DFT results

compound, symmetry, system, theory, remark, result, experiment
tetragonal CaGaN, P4/mmm, -, HSE06 hybrid DFT, -, computed band gap Eg 0.00 eV, -
rock-salt HfC, Fm-3m, +3% biaxial strain in the (111) plane, GW (G₀W₀@PBE), -, density of states within about 0.2 eV of the Fermi energy 0.135 states/eV per atom, -
tetragonal Sr₂Ca₂SbBiO, I4mm, -, r2SCAN meta-GGA, -, minimum optical phonon frequency ω_min at the Γ point (imaginary modes negative) 65.21 cm-1, -
monoclinic MgCuF₄, P2₁/c, -, WC, -, V/N 11.3 Å³ per atom, -
tetragonal LaVO₄, I4₁/a, initially I41/a, DFT (PBEsol), -, V/N 13.2 Å³ per atom, LaVO4 (P21/c): volume = 13.91 Å³/atom (diffraction)
hexagonal Ti₂TaCu₆, P6/mmm, -, EAM (force field), -, minimum optical phonon frequency ω_min at the Γ point (imaginary modes negative) -46.87 cm-1, -
triclinic CsTlCu₂Br₃Cl, P1, -1.2% biaxial strain parallel to (001), r2SCAN meta-GGA, -, computed band gap Eg 2.85 eV, -
tetragonal RuIrGeSi, P4mm, -, PBEsol+DMFT, -, largest paramagnetic-state d-shell local moment at long times 0.047 Bohr magnetons; max. instantaneous d moment 1.422 Bohr magnetons; QP mass enhancement 1.053, -
TiMoNiAl, F-43m, -, HSE06 hybrid DFT, without LO-TO splitting, highest Γ-point phonon frequency 322 cm-1, -
tetragonal YZrGe, P4/nmm, -, HSE06 hybrid DFT, -, minimum optical phonon frequency ω_min at the Γ point (imaginary modes negative) 106.4 cm-1, -
orthorhombic Be₂PN₃, Cmc2₁, -, r2SCAN+D3(BJ)-ATM, -, computed band gap Eg 5.53 eV, -
Sr2WO5, C2/c, -, DFT-LDA, -, computed band gap Eg 2.34 eV, "Sr2WO5 (Pna21): band gap = 4.0 eV (powder, UV-vis diffuse reflectance)"
orthorhombic BaSrAg₄Ge₂Si₂, Amm2, +4.5% biaxial strain parallel to (001), r2SCAN meta-GGA, without LO-TO splitting, highest Γ-point phonon frequency 312 cm-1, -
orthorhombic CuAsTe, Pmn2₁, -, SevenNet-0 (machine-learned potential), without LO-TO splitting, highest Γ-point phonon frequency 184 cm-1, -
monoclinic InAlSe₃, C2/m, under an applied pressure of 1.5 GPa, r2SCAN+D3(BJ), -, maximum distance from Se to its first-shell neighbors 2.786 Å; volume change -4.666 %, -
tetragonal ZnTl₂SnP₄, I4̄2m, -, r2SCAN+SOC, -, V/N 24.8 Å³ per atom, -
trigonal ScAgSe₂, P3m1, -, r2SCAN meta-GGA, -, formation energy from the elements -1.27 eV per atom, -
tetragonal TiTaSb, I4/mmm, applied [001]–[110] shear of +1.8%, DFT (PBEsol), -, density of states within about 0.2 eV of the Fermi energy 0.623 states/eV per atom; ΔE vs. the undeformed cell 0.595 meV atom⁻¹; shear stress σs 0.564 GPa, -
rhombohedral Ba₂Mg₃Ge, R3̄m, -, PET-MAD-S 1.6 (machine-learned potential), -, V/N 30.2 Å³ per atom, -
triclinic NaScGeBr₃Cl₃, P1, -, DFT (PBEsol), doubtful, electron effective mass m* 4.64 m_0, -
orthorhombic GeSn₂SiO₈, Cmm2, at the lattice parameters of HfSn₂SiO₈, r2SCAN meta-GGA, -, computed smallest valence-to-conduction band gap at the same k-point 1.441 eV, -
trigonal TiPt₂Se₄Te₂, P3̄m1, under uniaxial strain of -2% in the [112̄0] direction, r2SCAN+D3(BJ), -, a 3.787 Å; length of lattice vector c 16.77 Å; ρ 8.155 g/cm³; average distance from each atom to its closest neighbor 2.574 Å; shortest Pt nearest-neighbour distance 2.536 Å; maximum distance from Pt to its first-shell neighbors 2.628 Å, -
tetragonal TiMnAlGa, I4/mmm, -, r2SCAN meta-GGA, doubtful, formation energy from the elements -0.39 eV per atom, -
tetragonal La₂PtNiB₂N₂, P4̄m2, -, r2SCAN meta-GGA, -, electrical resistivity at 300 K 35.1 uOhm cm, -
trigonal Ru₄S₃OCl₄, P3m1, -, r2SCAN+rVV10, -, density of states within about 0.4 eV of the Fermi energy 0.618 states/eV per atom; spin polarisation near the Fermi level -20.83 %; highest spin magnetic moment among all atomic sites 0.424 Bohr magnetons, -
β-MoGe2, I4/mmm, -1.6% uniaxial strain along [001], r2SCAN meta-GGA, -, mean strain normal to the load axis 0.304 %, -
cubic WAl, Pm3̄m, -, optB88-vdW, -, computed band gap Eg 0.00 eV, -
cubic MgPo, F4̄3m, -, rSCAN, -, V/N 36.9 Å³ per atom, -
monoclinic PdNb₂S₄Se₂, C2/m, -, r2SCAN meta-GGA, doubtful: it includes the strain energy of another functional's geometry, formation energy from the elements -0.93 eV per atom, -
rhombohedral NaNdSe₂, R3̄m, -, r2SCAN meta-GGA, -, V/N 27.2 Å³ per atom, -
VC, Cmcm, -, HSE06 hybrid DFT, doubtful: it relaxed to a cell whose proportions differ from the given one's by over 8%, minimum optical phonon frequency ω_min at the Γ point (imaginary modes negative) -318.9 cm-1, -
monoclinic PtPdSe₄, C2/m, -0.75% biaxial strain parallel to (100), r2SCAN+D3(BJ), without LO-TO splitting, highest Γ-point phonon frequency 237 cm-1, -